PtSnSe4, 2D sheet, biaxial in-plane strain ε = +1.5% | DFT-PBEsol | EA: 4.68 eV
Pb3C5 (P3m1) | DFT-PBE | density of states within about 0.2 eV of the Fermi energy: 0.298 states/eV per atom
Al2GaAs3 (P3m1), (0001) plane strained biaxially by +2.4%, remaining dimensions unchanged | DFT-r2SCAN | E_strain: 14.66 meV per atom | average in-plane stress (σxx + σyy)/2 (tensile > 0): 4.085 GPa
Ga2InScSe6 (R3) | WC | hole effective mass (harmonic mean over directions): 0.678 mₑ
Hf2SrPbO6 (Fm-3m) | DFT-PBEsol (remark: doubtful) | hole effective mass (harmonic mean over directions): 1.450 mₑ
GaAlO3 (R3c) | GLLB-SC | hole effective mass (harmonic mean over directions): 1.865 mₑ
MoW5 (Cmmm), -3% [100] uniaxial strain | EAM (force field) | E_strain: 18.14 meV per atom | uniaxial stress (tension positive): -12.00 GPa
Zn6HgCdS8 (P3m1), under +2.25% shear between [11-20] and [1-100] | Stillinger-Weber (force field) | E_strain: 1.062 meV per atom | σ_shear: 0.710 GPa
Pb2Cs2Cl3Br3 (P-4m2), P = 1 GPa | DFT-r2SCAN | calculated bandgap energy: 2.05 eV; vs measured: CsPbBr1.5Cl1.5 (alloy, Pnma) at ambient pressure: band gap 2.6 eV (diffuse reflectance)
Ti3Hf2N5 (C2/m), +2% (001) biaxial strain | DFT-PBEsol | volume: 10.5 Å3/atom
GeBr4 (P-43m) | DFT (LDA) | calculated Eg^dir: 1.681 eV
SrAsFeMnO6 (R3) | DFT-PBE (remark: not the ground state) | maximum atom-resolved spin moment: 3.784 μB